Simulation summary

Q: What does PBE+D3(BJ) give for a nanosheet of hexagonal MoSeTe [P63mc] (3 monolayers)?
A: The calculated band gap E_g is 0.2 eV.

Task: estimate the r²SCAN result for hexagonal Al2B2P3N [P-6m2] (remark: doubtful: it includes the strain energy of another functional's geometry).
Answer: formation energy 0.1 eV/atom

Task: estimate the GGA-PBEsol result for cubic Li3NbS4 [P-43m].
Answer: polycrystalline P-wave velocity 3.317 km s⁻¹, aggregate shear-wave velocity V_S 1.867 km s⁻¹ and elastic Debye temperature θ_D 204.8 K

Q: What does LDA give for the (0001) surface of Fe3Co2 [R-3m] (4.1 Å film)?
A: The calculated band gap E_g is 0.0 eV.

Task: estimate the MACE-MPA-0 (machine-learned potential) result for rhombohedral YBiAlGaO6 [R3].
Answer: elastic stiffness coefficient c44 64.91 GPa, maximum zone-centre phonon frequency ω_max of the modelled cell 666.1 cm⁻¹ and mixing enthalpy with respect to R3 Bi2AlGaO6 and R3 Y2AlGaO6 5.957 meV atom⁻¹

Q: What does LDA give for a (010) slab of thenardite (Na2SO4) [Fddd] (film 4.9 angstroms in thickness) (remark: doubtful: it includes the strain energy of another functional's geometry)?
A: The specific surface energy is 0.5 J m⁻².

Task: estimate the PET-OMat-S (machine-learned potential) result for Ag_Co in fluorite-type CoSi2 [Fm-3m] (1 out of 8).
Answer: ΔE_sub 2.7 eV

Task: estimate the GGA-PBE result for a (111) slab of cubic Ru [Fm-3m] (film 15.4 angstroms in thickness).
Answer: D(E) averaged from about 0.2 eV below to about 0.2 eV above E_F 1.293 states/eV per atom

Task: estimate the GGA-PBE result for tetragonal Tl2CrMnCl6 [P4/mmm] (remark: doubtful).
Answer: DOS spin polarization near E_F 61.89 %

Task: estimate the GFN1-xTB (tight binding) result for neutral Vac_W in a sheet of NbWS3Se (supercell of 36 atoms).
Answer: D(E) averaged from about 0.4 eV below to about 0.4 eV above E_F 0.544 states/eV per atom

Q: What does r2SCAN+D3(BJ)-ATM give for Sc3Ga5BAl3N12 [P31m]?
A: The formation energy is -1.1 eV/atom.

Q: What does r2SCAN+rVV10 give for beta-TiCl3 [P63/mcm] (remark: doubtful: the k-mesh, or the interpolation on it, may be too coarse)?
A: The DOS spin polarization near E_F is 34.40 % and the max. atomic spin moment m_s is 0.146 μ_B.

Q: What does GGA-PBE give for a sheet of 1T-HfSe2 [P-3m1] (4 layers)?
A: The IP is 5.5 eV.

Q: What does PBE+D3(BJ) give for a sheet of β-GaSe [P63/mmc] (3 layers)?
A: The IP is 5.3 eV.
Experiment gives GaSe (phase not stated) an ionisation energy of 5.4 eV.

Q: What does GGA-PBEsol give for Ge substituting for Si (4-fold site) in CoNiSi4 [R-3m] (1 in 16)?
A: The length of lattice vector a is 3.784 Å, the lattice parameter c is 18.55 Å, the ⟨d⟩ from the doped site to its 4 NNs is 2.349 Å and the relative variation of the volume per atom is 0.993 %.

Task: estimate the HSE06@PBE result for the (10-10) surface of wurtzite GaP [P63mc] (13.3 Å film).
Answer: calculated direct band gap 2.213 eV
In experiments on GaP (P63mc), the band gap is 2.19 eV (nanostructure, film, 10 K, photoluminescence excitation).